Within r2SCAN, C8H4As2 (P21/c) is found to have a theoretical Eg of 1.16 eV.

Mg2Zn2SeTe3 (P-4m2) was studied in r2SCAN, where its theoretical Eg equals 2.20 eV.

SnPt3S8 (C2/m) (+2.4% biaxial strain in the (100) plane) was studied in HSE06, where its theoretical Eg equals 1.14 eV.

Within r2SCAN, HfZr2Co9 (R-3m) is found to have a theoretical Eg of 0.00 eV.

Within r2SCAN, Cu2InGa4 (C2/m) (-1.5% biaxial strain in the (100) plane) is found to have a theoretical Eg of 0.00 eV.

Within rev-vdW-DF2, γ-titanium aluminide is found to have a theoretical Eg of 0.00 eV. When TiAl (phase not stated) is measured, the band gap is 0 eV (metallic, no gap).

barium stannate (BaSnO3) (R-3) (at 10 GPa) was studied in r2SCAN, where its theoretical Eg equals 3.74 eV. When BaSnO3 (perovskite, Pm-3m) at ambient pressure is measured, the band gap is 3.1 eV.

Within r2SCAN, ZrTa3C4 (C2/m) is found to have a theoretical Eg of 0.00 eV.

BeCdHgSe3 (P3m1) (-0.5% biaxial strain in the (0001) plane) was studied in HSE06, where its theoretical Eg equals 1.20 eV.

Within LDA, C6H9N5Pd (P-1) (at 8 GPa) is found to have a theoretical Eg of 2.47 eV.

MnFeRhGe (F-43m) (-1.6% biaxial strain in the (111) plane) was studied in HISS, where its theoretical Eg equals 0.00 eV.

NiFe2Se4 (C2/m) was studied in PBEsol, where its theoretical Eg equals 0.00 eV.

Within r2SCAN+D3(BJ), C2HgN2Se2 (P21/c) is found to have a theoretical Eg of 2.42 eV.

Within LDA, TaMnNi5Rh (Pmmm) (+1.6% uniaxial strain along [010], other dimensions held) is found to have a theoretical Eg of 0.00 eV.

Within PBE0@PBE, MgZn7O8 (Cm) is found to have a theoretical Eg of 3.59 eV.

Within mTASK, CoSe2 (C2/m) (at 6 GPa) is found to have a theoretical Eg of 0.00 eV. In experiments on CoSe2 (pyrite, Pa-3) at ambient pressure, the band gap is 0 eV (a metal, no gap).

Within PBEsol, MnCoNi14 (Amm2) is found to have a theoretical Eg of 0.00 eV.

Within r2SCAN, P2Ir2O7 (Fd-3m) is found to have a theoretical Eg of 0.00 eV.

Within HSE06, MoPt2Se6 (C2/m) is found to have a theoretical Eg of 0.00 eV.

Within HSE06, PbSnGePAs (P1) (on the lattice of CdSnGePAs) is found to have a theoretical Eg of 0.00 eV.

Kr (P63/mmc) was studied in HSE06+D3, where its theoretical Eg equals 8.65 eV. In experiments on Kr (solid), the band gap is 11.6 eV (direct).

Within r2SCAN, silver gallium telluride (AgGaTe2) (P3m1) is found to have a theoretical Eg of 0.00 eV. Measurements on AgGaTe2 (I-42d) find a band gap of 1.32 eV.

Within HSEsol, MgPb5Se2Te4 (P3m1) is found to have a theoretical Eg of 1.11 eV.

beta-tungsten trioxide (Pbcn) (+2.4% uniaxial strain along [001]) was studied in PBEsol0, where its theoretical Eg equals 3.56 eV. As measured, WO3 (P21/c) has a band gap of 2.7 eV (n-type).

Within HSE06, RbKPb2Sb2 (P3m1) is found to have a theoretical Eg of 0.59 eV.

Pt2CoPdNi4Si4 (Pmm2) was studied in HSE06, where its theoretical Eg equals 0.00 eV.

Within r2SCAN, Zr4Ti2TaBi (Amm2) is found to have a theoretical Eg of 0.00 eV.

Within HSE06, Pt3Ni2 (P-1) (no spin) is found to have a theoretical Eg of 0.00 eV.

WV2S4Se2 (P-6m2) (on the lattice of WTa2S4Se2) was studied in mBEEF, where its theoretical Eg equals 0.00 eV.

anatase titanium dioxide (+3.38% shear strain between [001] and [100]) was studied in GLLB-SC, where its theoretical Eg equals 4.35 eV. As measured, unstrained TiO2 (anatase, I41/amd) has a band gap of 3.2 eV.

Within HSE06, tetragonal scheelite bismuth vanadate (+0.8% biaxial strain in the (001) plane) is found to have a theoretical Eg of 3.42 eV.

Within rSCAN, MgHgZn3S5 (Imm2) is found to have a theoretical Eg of 1.79 eV.